Crystal  Symmetry  Case  Method  Remark  Result  experiment
HgZn3Se2Te2  Pmm2, no. 25  -  r²SCAN  -  lattice constant a 4.233 Å; lattice constant b 4.255 Å; lattice constant c 12.07 Å; density 6.185 g/cm³; mean distance to the nearest neighbour 2.554 Å; shortest distance from Hg to its first shell of neighbours 2.682 Å  -
Ge4SSe2Te  Pm, no. 6  Pm order with 67% unlike pairs  rVV10  -  energy relative to the Pm order with 44% unlike pairs -1.120 meV/atom  -
SrMnPt  Pmc21, no. 26  -  PBE  -  lattice constant a 4.391 Å; lattice constant b 8.304 Å; lattice constant c 7.555 Å  -
Zr5Al2C3  R-3m, no. 166  +1% biaxial strain in the (0001) plane  PBEsol  -  strain normal to the (0001) plane -0.564 %  -
Mg2SnSiO6  R3, no. 146  on the lattice of Mg2GeSiO6  HSE03  -  calculated band gap 5.7 eV  -
monoclinic niobium ditelluride  C2/m, no. 12  +0.8% biaxial strain in the (001) plane  r2SCAN+D3(BJ)  -  volume 27 Å³/atom  unstrained NbTe2 (C2/m): volume 26.20 Å³/atom (diffraction)
LiRh2As  Fm-3m, no. 225  at 12 GPa  r²SCAN  without LO-TO splitting  highest zone-center phonon frequency 470 cm-1  -
γ-nickel orthosilicate  -  -  rigid-ion Morse (force field)  -  volume 9 Å³/atom  volume 9.30 Å³/atom (293 K, diffraction)